Calculated properties

- HfNi₂Te₃ (110) (space group C2/m, no. 12), t_film = 11.2 Å: HSE12 calculated bandgap 0.00 eV
- Ba7Sb4O (space group C2/m), (010) surface, 8.5 Å film: DFT-HSE06 calculated bandgap 0.96 eV
- KRhSe₂ (112̄0) (space group R3m, no. 160), t_film = 5.7 Å: DFT-HSE06 calculated bandgap 0.39 eV
- W2S3Te (space group C2/m): BEEF-vdW calculated bandgap 0.73 eV
- KUF₆ (112̄0) (space group R3̄, no. 148), t_film = 11.5 Å: HISS calculated bandgap 5.61 eV
- MnAu₃ (space group P6₃/mmc, no. 194): DFT-HSE06 (remark: not the ground state) calculated bandgap 0.00 eV
- NbW (111) (space group Fd3̄m, no. 227), t_film = 7.4 Å: DFT-HSE06 calculated bandgap 0.00 eV
- Pd₂InAl, (110) film, ca. 9 Å thick, outermost aluminum exchanged for zinc: DFT-PBEsol calculated bandgap 0.00 eV
- TaAlB (100) (space group Cmcm, no. 63), t_film = 9.9 Å: HISS calculated bandgap 0.00 eV
- face-centered cubic iridium (311), t_film = 10.4 Å: HSE03 calculated bandgap 0.00 eV [measured: bulk Ir (Fm-3m): band gap = 0 eV (a metal, no gap)]
- zirconium pyrophosphate (001) (space group Pnnm, no. 58), t_film = 10.9 Å: HSE03 calculated bandgap 4.09 eV
- IrNi₅Zn₆ (010) (space group Cmmm, no. 65), t_film = 12.2 Å: HSE12s calculated bandgap 0.00 eV
- Ca2MgNi2 (space group Immm), (100) surface, 12.4 Å film: DFT-r2SCAN calculated bandgap 0.00 eV
- NiCu6 (space group P-1): vdW-DF3-opt1 calculated bandgap 0.00 eV
- Ba₂AuP (space group Fm3̄m, no. 225): DFT-r2SCAN calculated bandgap 0.90 eV
- YIrPtSi₂ (100) (space group P4/nmm, no. 129), t_film = 10.2 Å: HSE12 calculated bandgap 0.00 eV
- MgAg₂TeSe₄ (space group Imma, no. 74): DFT-HSE06 calculated bandgap 0.00 eV
- MgAl₂Se₂S₂ (space group C2, no. 5): DFT-HSE06 calculated bandgap 3.57 eV
- Ta2Ge (space group I4/mcm), (101) surface, 8.0 Å film: DFT-HSE06 calculated bandgap 0.00 eV [measured: bulk Ta2Ge (phase not stated): band gap = 0 eV (a metal, no gap)]
- YFe2BSi (space group I4mm): DFT-HSE06 calculated bandgap 0.00 eV
- lithium tungstate-IV (001) (space group C2/c, no. 15), t_film = 12.5 Å: DFT-PBEsol calculated bandgap 3.85 eV [measured: bulk Li2WO4 (R-3): optical gap = 3.5 eV (indirect-transition Tauc fit, Kubelka-Munk Tauc plot)]
- MgCd2SSe2 (space group Imm2): vdW-DF calculated bandgap 1.50 eV
- Ti₄Ru₅Sn (110) (space group P4/mmm, no. 123), t_film = 6.5 Å: HISS calculated bandgap 0.00 eV
- RuCo₂Ag (space group P3m1, no. 156): DFT (LDA) calculated bandgap 0.00 eV